Crystal & Symmetry & Method & V/N [Å3/atom] & lab value \\
\hline
ScAl$_3$ & I4/mmm & r2SCAN & 17.3 & - \\
CuTeSeI & P2$_1$/c & r2SCAN+rVV10 & 29.6 & - \\
KLaPt2O6 & Pmn21 & r2SCAN & 12.7 & - \\
Tl$_2$ZnSnS$_4$ & I-42m & r2SCAN & 25.1 & - \\
pilsenite (Bi4Te3) & R-3m & r2SCAN+D4 & 33.4 & volume 34.22 Å³/atom (diffraction) \\
LaYSn2O7 & Imma & r2SCAN & 13.4 & - \\
ScBeB$_2$ & Cmcm & r2SCAN & 9.5 & - \\
Li$_2$CN$_2$ & Pnnm & r2SCAN+rVV10 & 10.2 & Li2CN2 (I4/mmm): volume 11.78 Å³/atom (diffraction) \\
ZnBeSeS & R3m & r2SCAN+rVV10 & 18.2 & - \\
Pd$_2$Ga$_2$O$_7$ & C2/m & r2SCAN & 13.1 & - \\
Li$_4$PdGeTe & R3m & r2SCAN & 18.3 & - \\
K$_3$NaO & Pm-3m & r2SCAN & 34.2 & - \\
SrZrO$_3$ & Pnma & r2SCAN & 13.9 & volume 13.79 Å³/atom (diffraction) \\
calcite LuBO$_3$ & R-3c & r2SCAN & 11.3 & volume 11.31 Å³/atom (diffraction) \\
Tl$_2$Bi & P-3m1 & PBEsol & 29.7 & - \\
BaMgCdSb$_2$ & Pnma & rev-vdW-DF2 & 31.5 & - \\